Calculated properties

Compound & Symmetry & Case & Theory & Remark & Result & measured \\
\hline
Sr$_2$TiN$_2$Br$_2$ & #139 & - & r2SCANh & - & theoretical band gap E$_g$ 0.89 eV & - \\
Pt$_3$Al$_7$ & #229 & - & DFT (LDA) & - & a-axis lattice constant 8.682 Å; density 7.857 g/cm3; nearest-neighbor distance averaged over all atoms 2.537 Å & - \\
SnSe$_2$ & - & sheet, strained +6% along both in-plane axes & DFT-r2SCAN & - & ionization potential (IP) 6.72 eV & - \\
beta-HgS & - & keeping the CdS lattice & DFT-HSE06 & - & theoretical E$_g$ (direct) 0.491 eV & HgS (F-43m): optical gap = 0.54 eV (film, absorption edge from transmission and reflection) \\
NaLiGe$_2$Ta$_2$O$_{10}$ & #5 & at 4 GPa & HSE06@PBE & - & theoretical band gap E$_g$ 5.40 eV & - \\
fcc Cu & - & - & DFT-PBE & - & density of electronic states g(E) within roughly 0.2 eV on either side of the Fermi level 0.306 states/eV per atom; average band velocity magnitude at E$_F$ 10.86 10⁵ m/s; isotropic shear modulus μ (Hill approximation) 49.89 GPa; Young's modulus E in the Hill approximation 133.7 GPa; elastic constant C$_{11}$ 173.4 GPa; elastic constant C$_{12}$ 121.8 GPa & shear modulus = 48 GPa (bulk), Young's modulus = 125 GPa (annealed), C11 = 168 GPa (fcc, single crystal), C12 = 121.4 GPa (single crystal, 300 K) \\
Fe$_4$Mn & #166 & at 4.5 GPa & DFT-PBE & - & density of electronic states g(E) within roughly 0.2 eV on either side of the Fermi level 1.461 states/eV per atom; electron spin polarization in an energy window around E$_F$ 4.70 %; largest atomic spin magnetic moment 1.012 μB & - \\
Gd$_2$TiN$_3$ & #71 & +2% equibiaxial strain in (100) & DFT-PBEsol & - & a-axis lattice constant 3.223 Å; b lattice parameter 4.811 Å; unit-cell parameter c 10.20 Å; density 8.493 g/cm3; nearest-neighbor distance averaged over all atoms 2.258 Å; smallest first-neighbour distance of titanium 2.181 Å & - \\
ordered Sc$_{0.75}$In$_{0.25}$N & #139 & - & PET-MAD-S 1.6 (machine-learned potential) & - & energy relative to the C2/m ordering with 46% unlike pairs 4.523 meV/atom & - \\
wurtzite AlN & #186 & +1.6% equibiaxial strain in (10-10) & DFT (LDA) & - & ⟨ε$_∞$⟩ 4.580 & unstrained AlN (P63mc): electronic permittivity = 4.6 \\
BaAl$_2$HfO$_6$ & #44 & - & HSE06@PBE & - & theoretical E$_g$ (direct) 5.711 eV & - \\
FeCo$_7$ & #187 & +1.6% biaxial strain in (0001), no Poisson relaxation & SevenNet-l3i5 (machine-learned potential) & - & strain-induced change in total energy 5.291 meV/atom; average in-plane stress (tensile positive) 5.102 GPa & - \\
Mn$_2$SbP$_4$ & #62 & - & DFT-PBE & - & largest atomic spin magnetic moment 1.620 μB & - \\
Fe$_2$Co$_4$InAl & #166 & +2.4% equibiaxial strain in (0001) & SevenNet-l3i5 (machine-learned potential) & - & volume 12.9 A^3/atom & - \\
Mg$_3$Cd$_3$Zn$_2$O$_8$ & #25 & +3% equibiaxial strain in (001) & DFT-r2SCAN & - & volume 11.3 A^3/atom & - \\
Mg$_2$ZnO$_3$ & #187 & -1% equibiaxial strain in (0001) & DFT-r2SCAN & - & m$_h$* (harmonic average over directions) 1.837 mₑ; strain-induced change in total energy 1.930 meV/atom; average in-plane stress (tensile positive) -2.778 GPa & - \\
RuCoNi2Ge4 & Pm & +3% biaxial strain in the (001) plane & optB86b-vdW & - & density of electronic states g(E) within roughly 0.4 eV on either side of the Fermi level 0.469 states/eV per atom & - \\
ordered Hf$_{0.5}$Zr$_{0.5}$N & #187 & -2% equibiaxial strain in (0001) & DFT-PBEsol & doubtful & average band velocity magnitude at E$_F$ 4.950 10⁵ m/s & - \\
alpha-cristobalite SiO2 & P41212 & - & DFT (LDA) & - & E − E(C2/c) 28.08 meV/atom & - \\
K$_3$ClI$_2$ & #164 & +2.4% equibiaxial strain in (11-20) & GW (G0W0 from PBE) & - & theoretical band gap E$_g$ 5.88 eV & - \\
cubic perovskite CsHgF$_3$ & - & - & HSE06+D3(BJ) & - & theoretical band gap E$_g$ 2.46 eV & - \\
ScGaAl$_2$P$_4$ & #123 & +3% biaxial strain in (001), no Poisson relaxation & MS2 & - & theoretical band gap E$_g$ 0.00 eV & - \\
Cs5SeCl3 & P-62m & - & MACE-MPA-0+D3(BJ) (machine-learned potential) & - & formation energy -1.55 eV/atom & - \\
MgScS$_2$I & #119 & keeping the MgScSe$_2$I lattice & LAK & - & theoretical E$_g$ (direct) 2.577 eV & - \\
Sn$_4$S$_3$Se$_4$Te & #156 & +3% [0001] uniaxial strain, lateral dimensions fixed & r2SCAN+D3(BJ) & - & nearest-neighbor distance averaged over all atoms 2.675 Å; smallest first-neighbour distance of sulfur 2.612 Å; maximum distance from S to its first-shell neighbors 2.615 Å & - \\
TaNbO$_5$ & #6 & +2.4% equibiaxial strain in (001) & DFT-r2SCAN & - & lowest ω$_{opt}$(Γ) (< 0 if imaginary) -350.1 cm⁻¹ & - \\
ZrSnTe & P4/nmm & on the lattice of ZrGeTe & DFT (LDA) & - & elastic constant C$_{33}$ 253.6 GPa; elastic constant C$_{44}$ 91.40 GPa; ν$_H$ 0.261; speed of sound (longitudinal, polycrystalline) 5.503 km/s; polycrystalline transverse sound velocity 3.131 km/s; Debye temperature from elastic constants 376.9 K & - \\
Zn$_2$NCl & #156 & - & DFT-HSE06 & - & theoretical band gap E$_g$ 1.17 eV & Zn2NCl (Pna21): band gap = 3.21 eV \\
Al$_4$PAs$_2$Sb & #6 & - & PET-MAD-S 1.6+D3(BJ) (machine-learned potential) & - & E − E(Pmm2 ordering) 5.305 meV/atom & - \\
HfWN$_2$ & #187 & - & DFT-PBE & - & volume 11.1 A^3/atom & - \\
rhombohedral double perovskite Ba$_2$BiSbO$_6$ & - & - & MACE-MPA-0 (machine-learned potential) & - & volume 16.3 A^3/atom & volume = 15.66 Å³/atom (diffraction) \\
Sr$_2$TiMnO$_6$ & #123 & - & DFT (LDA) & not the ground state & a-axis lattice constant 3.815 Å; unit-cell parameter c 7.567 Å; density 5.638 g/cm3; nearest-neighbor distance averaged over all atoms 2.038 Å; smallest first-neighbour distance of titanium 1.908 Å; maximum distance from Ti to its first-shell neighbors 1.939 Å & - \\